Simulation summary

Crystal; Space group; Case; Theory; Remark; Theoretical energy band gap [eV]; expt.
double perovskite barium zinc tungstate; -; -; GW (G₀W₀@PBEsol); -; 4.5; -
Mg2 O3 Zn1; P-3m1; +1% (0001) biaxial strain; BLYP; -; 2.2; -
N2 Pb1 Si1; R3m; -; HSE06@PBE; -; 1.8; -
Al2 Ga1 In3 Se6; -; atomically thin sheet; HSE06@PBE; -; 2.4; -
CdSiP2 (cadmium silicon diphosphide); P-4m2; at p = 2 GPa; HSEsol; -; 1.1; CdSiP2 (I-42d) at ambient pressure: band gap 2.2 eV
AlAs (aluminium arsenide); -; -3% equibiaxial strain in (001), other strain components zero; GLLB-SC; -; 2.3; unstrained AlAs (F-43m): band gap 2.17 eV (298 K)
Ba2 O6 Sn1 Ti1; Pmm2; -; DFT-PBE; -; 1.7; -
BN; P-6m2; -; GW (G₀W₀@PBEsol); -; 5.9; optical gap 6.04 eV (deep-UV cryogenic micro-photoluminescence of the exciton)
ordered Sn0.5Ge0.5; P-3m1; -; SCAN; -; 0.0; -
Cs2 P2 Si1; Ibam; -; DFT-PBE; -; 1.3; -
HfZr3Ti2N6; Amm2; +1.5% biaxial strain in the (001) plane; DFT-PBE; -; 0.0; -
TiVO4; Cm; -; DFT (LDA); doubtful: the gap is so narrow that the bands may be crossed or inverted; 0.1; -
ordered Si0.75Ge0.25O2; C2; +1.12% shear, axes [010] and [001]; PBE0@PBE; -; 7.5; -
Al1 As6 Ga5; P3m1; -; HSE06@PBE; -; 1.0; -
Nb1 Ru1; P4/mmm; -; DFT (r2SCAN); -; 0.0; -
Fe3 Ga1 Sc2; P6_3/mmc; -; revTPSS; -; 0.0; -